Computed values

Calculations on rhombohedral GaB3As4 in R3m with DFT-LDA yield a volume of 15 Å^3/atom.

Calculations on chalcopyrite CuGaTe2 in I-42d (-1.6% biaxial strain in the (001) plane) with DFT (PBE) yield a cell parameter a of 5.998 Å, a c-axis lattice parameter of 12.38 Å, a density ρ of 5.795 g/cm3, a mean nearest-neighbour (NN) spacing of 2.602 Å, a smallest first-neighbour distance of gallium of 2.674 Å and a distance from Ga to its farthest first-shell neighbor of 2.674 Å. When unstrained CuGaTe2 (chalcopyrite, I-42d) is measured, a = 6 Å (300 K) and the density is 5.99 g/cm³.

With DFT (PBE), we obtain for orthorhombic NiCo2TiSi2 in Pmc21 (remark: doubtful: it includes the strain energy of another functional's geometry) an enthalpy of formation of -0.5 eV atom⁻¹.

With DFT (PBE), we obtain for AlB5N6 in P3m1 (+2% uniaxial strain along [1-100], other dimensions held) a mean nearest-neighbour (NN) spacing of 1.584 Å, a smallest first-neighbour distance of aluminum of 1.749 Å and a distance from Al to its farthest first-shell neighbor of 1.912 Å.

Calculations on PbTiTa2Se8 in Cm (+0.8% biaxial strain in the (001) plane) with DFT (PBEsol) yield a distance from Se to its farthest first-shell neighbor of 2.689 Å and an out-of-plane strain normal to (001) of -0.677 %.

Calculations on orthorhombic SnTiSrBaO6 in Pmm2 with DFT-LDA (remark: without LO-TO splitting) yield a highest phonon wavenumber at q = 0 (without LO–TO splitting) of 787 cm^-1.

Calculations on monoclinic TaTi2HfO8 in Pm with MACE-MPA-0 (machine-learned potential) yield a bulk modulus B of 173 GPa.

With DFT (PBE), we obtain for trigonal AlScN2 in P3m1 (at 6 gigapascals) a static dielectric constant ε0 of 11.

Calculations on BaPbTi2O6 in Pmm2 (+1% uniaxial strain along [001]) with DFT (PBEsol) yield a cell parameter a of 3.919 Å, a unit-cell parameter b of 7.827 Å, a c-axis lattice parameter of 4.144 Å, a density ρ of 7.004 g/cm3, a mean nearest-neighbour (NN) spacing of 2.034 Å and a smallest first-neighbour distance of lead of 2.507 Å.

With DFT (PBEsol), we obtain for tetragonal CoLa2O4 in I4/mmm a density of states N(E) averaged over approximately EF ± 0.2 eV of 0.379 states/eV per atom, a spin polarization near EF of -67.04 % and a largest local magnetic moment (spin contribution) of 1.412 Bohr magnetons. Experiment gives CoLa2O4 (Cmce) an ordered moment of 2.9 μB (for Co).

With PBE+D3(BJ), we obtain for trigonal Mo2W2S3Se5 in P3m1 (-2% biaxial strain parallel to (0001)) a volume of 18 Å^3/atom.

Calculations on monoclinic Ge4S2SeTe in Pm with HSE06@PBE yield a theoretical VBM–CBM gap of 1.0 eV.

With DFT (PBEsol), we obtain for hexagonal GaInBi2O6 in P-6m2 a hole effective mass (harmonic mean over directions) of 1.317 mₑ, a modulus of rigidity (Hill average) of 42.91 GPa, a Hill-averaged Young's modulus of 117.4 GPa, a second-order elastic constant C11 of 188.7 GPa and a second-order elastic constant C12 of 126.9 GPa.

With DFT (PBE), we obtain for marcasite FeTe2 in Pnnm (+2% uniaxial strain along [010]) a volume of 22 Å^3/atom. Measurements on unstrained FeTe2 (Pnnm) find a volume of 21.44 Å³/atom (diffraction).

With DFT-LDA, we obtain for D019 SnV3 (at 8 gigapascals) a density of states N(E) averaged over approximately EF ± 0.2 eV of 1.379 states/eV per atom.

With DFT (PBE), we obtain for monoclinic Mn5C2 in C2/c (-3% biaxial strain parallel to (001)) a density of states N(E) averaged over approximately EF ± 0.4 eV of 1.171 states/eV per atom.

With r2SCAN+rVV10, we obtain for monoclinic Zn2CdSTe2 in Cm (remark: doubtful: it includes the strain energy of another functional's geometry) an enthalpy of formation of -0.6 eV atom⁻¹.

With DFT (PBE), we obtain for tetragonal sodium tetrathiostannate in P-421c (+2% axial strain in the [110] direction) a cell parameter a of 8.011 Å, a c-axis lattice parameter of 6.962 Å, a density ρ of 2.519 g/cm3, a mean nearest-neighbour (NN) spacing of 2.602 Å, a smallest first-neighbour distance of sulfur of 2.430 Å and a distance from S to its farthest first-shell neighbor of 2.430 Å. Experiment gives unstrained Na4SnS4 (P-421c) a = 7.847, c = 6.958 Å (powder X-ray diffraction). Experiment gives unstrained Na4SnS4 (tetragonal, P-421c) a density of 2.64 g/cm³.

Calculations on tetragonal Hf2Pb3O7 in I4/mmm with WC yield a hole effective mass (harmonic mean over directions) of 0.517 mₑ.

Calculations on trigonal Al3As2Sb in P3m1 with PET-OMat-S (machine-learned potential) yield a volume of 26 Å^3/atom.

Calculations on HfNbTa2Si2 in Amm2 (at 6 GPa) with DFT-LDA yield a volume of 16 Å^3/atom.

With PBE+D4, we obtain for tetragonal GaIn2As3 in I-4m2 (+2.4% biaxial strain parallel to (001)) an energy difference ΔE with respect to the unstrained lattice of 7.111 meV atom⁻¹ and an average in-plane normal stress (+ tensile, − compressive) of 1.719 GPa.

With CHGNet 0.3.0 (machine-learned potential), we obtain for trigonal InAgNi in P3m1 a volume of 17 Å^3/atom.

Calculations on TiSi2-type titanium digermanide with PET-OMAD-S (machine-learned potential) yield a volume of 15 Å^3/atom. As measured, it has a volume of 15.97 Å³/atom (diffraction).